Calculated properties

Calculations on the point defect Si_Sn[0] (site 1 of 2) in a sheet of Sn₃SiS₈ (24-atom supercell) with DFT (LDA) yield an ionization energy of 6.77 eV. With DFT (r2SCAN), we obtain for Ca₃GeO (space group No. 74) a lattice constant a of 6.646 Å, a lattice constant b of 9.405 Å and a lattice constant c of 6.673 Å. Measurements on it find a = 6.69, b = 9.45, c = 6.69 Å (powder X-ray diffraction, on the paper's own axes). With DFT-PBE, we obtain for SiO₂ (silicon(IV) oxide) (space group No. 82) a lattice constant a of 8.839 Å, a lattice constant c of 5.061 Å, a density of 2.019 g/cm³, a mean distance to the nearest neighbour of 1.635 Å and a shortest distance between two atoms of 1.633 Å. In the lab, SiO2 (amorphous, fused quartz glass) shows a density of 2.2 g/cm³ (293 K). Calculations on a (1 0 0) slab of Ag₂S (disilver sulfide) (space group No. 96) (t_film = 4.5 Å) with DFT (r2SCAN) yield an electron affinity of 4.30 eV. Experiment gives Ag2S (P21/c) an electron affinity of 3.66 eV. Calculations on the point defect Sn_Al in InGaAl₂O₆ (space group No. 164) (site fraction 1/8) with DFT-PBEsol yield a substitution energy of 5.85 eV. With PET-OMat-S (machine-learned potential), we obtain for a (0 1 0) slab of Fe₃NiSi₂ (space group No. 38) (t_film = 3.9 Å) a surface energy of 1.50 J/m2. With SevenNet-0 (machine-learned potential), we obtain for the point defect Ni_Pt in MnP-type platinum monosilicide (site fraction 1/16) a substitution energy of 0.30 eV. With DFT (r2SCAN), we obtain for a (0 1 0) slab of SnS (stannous sulfide) (space group No. 62) (t_film = 8.0 Å) an ionization energy of 5.28 eV. Measurements on SnS (Pnma) find an ionisation energy of 4.71 eV (single crystal, 300 K, XPS).